Calculated properties

formula & symmetry & system & experiment & method & remark & result \\
\hline
barium fluosilicate & Fm-3m & - & - & SevenNet-0 (machine-learned potential) & - & VRH shear modulus G 13.22 GPa; Young's modulus E in the Hill approximation 35.65 GPa; stiffness matrix element C11 94.28 GPa; stiffness matrix element C12 11.64 GPa; stiffness matrix element C44 4.61 GPa; ν$_{VRH}$ 0.348 \\
TaNi$_{2}$Cu & Pmmm & on the lattice of TaPt2Cu & - & DFT (PBEsol) & without LO-TO splitting & ω$_{max}$(Γ) 154 cm^-1 \\
MgGaAlO4 & Imma & - & - & DFT (r2SCAN) & without LO-TO splitting & ω$_{max}$(Γ) 733 cm^-1 \\
VNi$_{6}$In & P4/mmm & - & - & SCAN & doubtful: it includes the strain energy of another functional's geometry & enthalpy of formation -0.16 eV/atom \\
Ti$_{2}$ZrVGe$_{2}$ & P-4m2 & -1.5% biaxial strain in the (001) plane & - & DFT (r2SCAN) & - & electronic DOS in a window of about ±0.2 eV centered on the Fermi energy 0.824 states/eV per atom \\
aluminium arsenide & - & -1.5% uniaxial strain along [110] & - & DFT (PBEsol) & - & energy difference ΔE with respect to the unstrained lattice 1.732 meV atom⁻¹; axial stress under uniaxial loading (tensile positive) -1.629 GPa \\
YSc$_{2}$InN$_{4}$ & I-4m2 & -0.8% biaxial strain in the (001) plane & - & DFT (r2SCAN) & - & energy difference ΔE with respect to the unstrained lattice 2.082 meV atom⁻¹; average in-plane stress (tensile positive) -3.086 GPa \\
Sn$_{3}$PtS$_{6}$Se$_{2}$ & P3m1 & - & - & r2SCAN+rVV10 & - & unit-cell parameter a 3.670 Å; c-axis lattice parameter 23.58 Å; mass density 5.442 g cm⁻³; average nearest-neighbor distance ⟨d$_{NN}$⟩ 2.551 Å \\
PbTi$_{2}$O$_{5}$ & Pmmn & on the lattice of CaTi2O5 & - & DFT (PBEsol) & - & calculated minimum direct energy gap 2.128 eV \\
Rb$_{2}$Li$_{2}$Cd$_{2}$SeS$_{3}$ & C2 & - & - & DFT (r2SCAN) & - & atomic volume 25.1 A^3/atom \\
TiPt6Pd & P4/mmm & -1% biaxial strain in the (001) plane & - & EAM (force field) & without LO-TO splitting & ω$_{max}$(Γ) 254 cm^-1 \\
aluminium antimonate & I-4 & - & - & MACE-MPA-0 (machine-learned potential) & - & stiffness matrix element C44 10.67 GPa; ν$_{VRH}$ 0.220; longitudinal sound velocity v$_{l}$ (polycrystalline) 3.329 km s⁻¹; transverse sound velocity v$_{t}$ of the polycrystalline aggregate 1.995 km s⁻¹; θ$_{D}$^el 244.2 K \\
WRh & Pmma & -1.2% biaxial strain in the (010) plane & - & DFT (PBEsol) & - & lowest ω$_{opt}$(Γ) (< 0 if imaginary) 95.50 cm^-1 \\
LiNbO3-type zinc tin trioxide & - & - & band gap 3.4 eV & r2SCAN+D3(BJ)-ATM & - & calculated bandgap energy 2.05 eV \\
CoCuAl$_{2}$ & P4/mmm & on the lattice of TiCuAl2 & - & OFR2 & - & electronic DOS in a window of about ±0.2 eV centered on the Fermi energy 0.527 states/eV per atom; mean magnitude of the group velocity on the Fermi surface 5.171 10⁵ m/s; spin polarization around the Fermi energy -26.03 %; maximum local spin moment 0.727 Bohr magnetons \\
VWSe3Te & P3m1 & - & - & HSE06+D3(BJ) & - & net spin moment 0.17 μB/atom \\
zincblende copper monoxide & - & +2.4% uniaxial strain along [110], other dimensions held & unstrained CuO (monoclinic tenorite, C2/c): highest zone-centre phonon 633.5 cm⁻¹ (powder, in situ Raman) & HISS & doubtful: the cells may differ in a second way, such as a distortion that only some of them made, so their differences needn't come from the stated change; without LO-TO splitting & ω$_{max}$(Γ) 293 cm^-1 \\
KBe$_{2}$BO$_{3}$F$_{2}$ & R32 & - & - & DFT (PBEsol) & - & static dielectric constant 5.7 \\
GaB$_{2}$P$_{3}$ & P3m1 & - & - & DFT (PBEsol) & - & VRH shear modulus G 85.88 GPa; Young's modulus E in the Hill approximation 209.1 GPa; stiffness matrix element C11 227.8 GPa; stiffness matrix element C12 55.55 GPa; stiffness matrix element C13 60.29 GPa; stiffness matrix element C33 314.7 GPa \\
Gd$_{2}$ScInO & P4/mmm & - & - & DFT (PBEsol) & not the ground state & average nearest-neighbor distance ⟨d$_{NN}$⟩ 2.491 Å \\
PbSi$_{3}$Ge$_{4}$ & Pm & - & - & GFN1-xTB (tight binding) & - & electronic DOS in a window of about ±0.2 eV centered on the Fermi energy 0.112 states/eV per atom; VRH shear modulus G 28.24 GPa; Young's modulus E in the Hill approximation 74.30 GPa; ν$_{VRH}$ 0.316; longitudinal sound velocity v$_{l}$ (polycrystalline) 4.675 km s⁻¹; transverse sound velocity v$_{t}$ of the polycrystalline aggregate 2.427 km s⁻¹ \\
NaRhS$_{2}$ & P-3m1 & - & - & r2SCAN+D3(BJ)-ATM & without LO-TO splitting & ω$_{max}$(Γ) 331 cm^-1 \\
Au$_{2}$GaAlO$_{4}$ & Pnnm & - & - & DFT (PBEsol) & doubtful & Tr(κ$_{L}$)/3 at 300 K 20.94 W/(m·K); direction-averaged lattice contribution to the thermal conductivity at 300 K with every element isotopically pure 21.05 W/(m·K) \\
Na2CdF6 & Fm-3m & - & - & DFT (PBEsol) & - & lowest ω$_{opt}$(Γ) (< 0 if imaginary) -111.0 cm^-1 \\